Simulation summary

GaTe, two-dimensional (2D) nanosheet | r²SCAN | E_vac − E_CBM: 3.7 eV
InSbTe3 (R3m) | DFT-LDA (remark: doubtful) | DOS near EF (about ±0.2 eV): 0.176 states/eV per atom
La3AlC (Pm-3m), on the lattice of La3InC | LAK | DOS near EF (about ±0.2 eV): 0.517 states/eV per atom
cubic NiO6Sr2W (Fm-3m) | PET-OMat-S (machine-learned potential) | volume: 13 Å3/atom; vs measured: NiO6Sr2W (I4/m): volume = 12.22 Å³/atom (diffraction)
EuIn2Ir4Si4 (I-42m) | PBE+U | total magnetic moment per atom: 0.0 μ_B/atom
α-BiFeO3 | GGA-PBE | lattice parameter a: 5.619 Å | c: 14.01 Å | crystallographic density Dx: 8.134 g cm⁻³ | average distance from each atom to its closest neighbor: 2.026 Å | minimum distance from Bi to its nearest neighbors: 2.309 Å | longest Bi bond length in the first coordination shell: 2.489 Å; vs measured: a = 5.571, c = 13.872 Å (R3c, ceramic, 298 K, XRD Rietveld refinement), density = 8.4 g/cm³
AlInO3 (P63/mmc), (0001) biaxial strain, ε = -1% | MACE-MPA-0 (machine-learned potential) | volume: 11 Å3/atom
C14GeSn (P-4m2), (001) biaxial strain, ε = +1% | HSE | calculated band gap: 2.7 eV
AgO9Sr4V2 (Fmm2) | PBE+U | formation energy per atom: -2.7 eV per atom
Al2BiO6Ru (R3), at the lattice parameters of BiRuFe2O6 | GGA-PBEsol | total magnetic moment per atom: 0.1 μ_B/atom
NiSi2 (Fm-3m) | GFN1-xTB (tight binding) | stiffness matrix element C11: 94.72 GPa | stiffness matrix element C12: 98.84 GPa | stiffness matrix element C44: 18.72 GPa
AsCNaTi2 (P4mm), at the lattice parameters of NaTi2CP | HSE | calculated band gap: 0.0 eV